- SnTaS$_4$ [P2/m, monoclinic]: PBE+D3(BJ) density of states within about 0.4 eV of the Fermi level 0.316 states/eV per atom
- Ni$_3$PtSi$_4$ [Pm, monoclinic], neutral vacant nickel site (site 3 of 3), 32-atom supercell: DFT-PBEsol density of states within about 0.4 eV of the Fermi level 0.310 states/eV per atom
- ordered Cs$_{0.5}$Rb$_{0.5}$W$_2$O$_6$ [F$\bar{4}$3m, cubic]: DFT (LDA) density of states within about 0.4 eV of the Fermi level 0.503 states/eV per atom
- ordered PdTeSe$_{0.5}$S$_{0.5}$ [P3m1, trigonal]: r2SCAN+rVV10 density of states within about 0.4 eV of the Fermi level 0.436 states/eV per atom
- Mo$_3$RuSi$_8$ [Cmmm, orthorhombic], neutral vacant molybdenum site (site 1 of 2), 24-atom supercell: DFT-PBE density of states within about 0.4 eV of the Fermi level 0.368 states/eV per atom
- ordered TiGa$_{0.5}$Al$_{0.5}$ [Pmmm, orthorhombic], cadmium replacing aluminum, dopant: Cd, 25%: PW91 density of states within about 0.4 eV of the Fermi level 0.840 states/eV per atom
- NbW2C2N [P3m1], S substituting for N, 1 in 4: DFT-PBE density of states within about 0.4 eV of the Fermi level 0.169 states/eV per atom
- MnCuSb [I$\bar{4}$m2, tetragonal]: DFT-r2SCAN density of states within about 0.4 eV of the Fermi level 0.187 states/eV per atom, largest spin moment on one atom 4.157 μB [expt.: MnCuSb (cubic half-Heusler, F-43m): ordered moment 3.95 μB (for Mn)]
- NiMoP [P$\bar{6}$2m, hexagonal]: DFT-r2SCAN density of states within about 0.4 eV of the Fermi level 0.641 states/eV per atom
- W3MoSi8 [Immm]: DFT-PBE density of states within about 0.4 eV of the Fermi level 0.135 states/eV per atom
- NiCo$_2$Fe$_2$Ru [I4mm, tetragonal]: DFT-r2SCAN density of states within about 0.4 eV of the Fermi level 0.922 states/eV per atom, spin polarisation near the Fermi level -35.50 %, largest spin moment on one atom 2.894 μB
- Cu$_2$SrO$_3$ [Cmmm, orthorhombic], nitrogen replacing oxygen (3-fold site), dopant: N, 16.7%: DFT (LDA) (remark: doubtful) density of states within about 0.4 eV of the Fermi level 0.352 states/eV per atom
- Zn$_4$NaAs$_3$ [R$\bar{3}$m, rhombohedral], lithium replacing zinc (4-fold site), dopant: Li, 25%: DFT-r2SCAN density of states within about 0.4 eV of the Fermi level 0.297 states/eV per atom
- Co3NiSi8 [Cmmm], neutral Si vacancy (next to 2 Co and 2 Ni), 24-atom cell: AM05 density of states within about 0.4 eV of the Fermi level 0.381 states/eV per atom
- CsCl-type LiHg [Pm-3m], Au substituting for Hg, 1 in 16: DFT-r2SCAN density of states within about 0.4 eV of the Fermi level 0.295 states/eV per atom
- Hf$_5$Si$_3$N [P6$_3$/mcm, hexagonal], vanadium replacing hafnium (8-fold site), 1 in every 20 substituted: DFT-PBE density of states within about 0.4 eV of the Fermi level 0.364 states/eV per atom
- ordered Sn$_{0.25}$Ge$_{0.75}$ [Fmm2, orthorhombic]: revPBE density of states within about 0.4 eV of the Fermi level 0.088 states/eV per atom
- Ti3W3Sb2 [R32]: DFT-PBEsol density of states within about 0.4 eV of the Fermi level 0.557 states/eV per atom
- ordered Ga$_{0.5}$In$_{0.5}$Sb [P3m1, trigonal], neutral vacant indium site, 36-atom supercell: DFT-PBE density of states within about 0.4 eV of the Fermi level 0.219 states/eV per atom
- Hf2Ti3CN4 [R-3m]: SCAN density of states within about 0.4 eV of the Fermi level 0.357 states/eV per atom
- ordered Hf$_{0.5}$Ti$_{1.5}$N [Amm2, orthorhombic], oxygen replacing nitrogen (next to 1 Hf and 5 Ti), 1 in every 8 substituted: DFT-PBEsol density of states within about 0.4 eV of the Fermi level 0.498 states/eV per atom
- Pt$_3$NaB [P6/mmm, hexagonal], neutral boron self-interstitial, 30-atom supercell: DFT (LDA) density of states within about 0.4 eV of the Fermi level 0.252 states/eV per atom
- InAg$_3$ [C2/m, monoclinic], lead replacing indium, dopant: Pb, 16.7%: PBE+D3 density of states within about 0.4 eV of the Fermi level 0.283 states/eV per atom
- ordered Si$_{0.5}$Ge$_{0.375}$Sn$_{0.125}$ [P3m1, trigonal], neutral vacant silicon site (next to 4 Si), 32-atom supercell: DFT-PBE density of states within about 0.4 eV of the Fermi level 0.152 states/eV per atom
- ordered Ga$_{0.8}$Al$_{0.2}$As$_{0.4}$Sb$_{0.6}$ [R3m, rhombohedral], neutral vacant gallium site (site 1 of 4), 30-atom supercell: DFT-PBEsol density of states within about 0.4 eV of the Fermi level 0.274 states/eV per atom
- TaC (tantalum carbide) [P6$_3$/mmc, hexagonal]: DFT-PBE density of states within about 0.4 eV of the Fermi level 0.382 states/eV per atom
- 3C-silver, iron on a lattice site, dopant: Fe, 6.25%: DFT-PBE density of states within about 0.4 eV of the Fermi level 0.451 states/eV per atom, spin polarisation near the Fermi level -39.91 %, net spin moment of the cell 2.887 μB, largest spin moment on one atom 3.071 μB
- ordered Zr$_{0.25}$Ti$_{0.75}$Si$_2$ [Cm, monoclinic], neutral vacant silicon site (site 4 of 6), 24-atom supercell: WC density of states within about 0.4 eV of the Fermi level 0.337 states/eV per atom
- ZrTi$_2$CN$_2$ [P3m1, trigonal]: DFT-r2SCAN density of states within about 0.4 eV of the Fermi level 0.353 states/eV per atom
- Zn$_2$CaSi$_2$ [Imm2, orthorhombic]: DFT-PBE density of states within about 0.4 eV of the Fermi level 0.241 states/eV per atom
- B33 ZrNi [Cmcm], Hf substituting for Zr, 1 in 12: optB88-vdW density of states within about 0.4 eV of the Fermi level 0.823 states/eV per atom
- SnLa$_2$ [P6$_3$/mmc, hexagonal]: DFT-PBEsol (remark: doubtful) density of states within about 0.4 eV of the Fermi level 1.378 states/eV per atom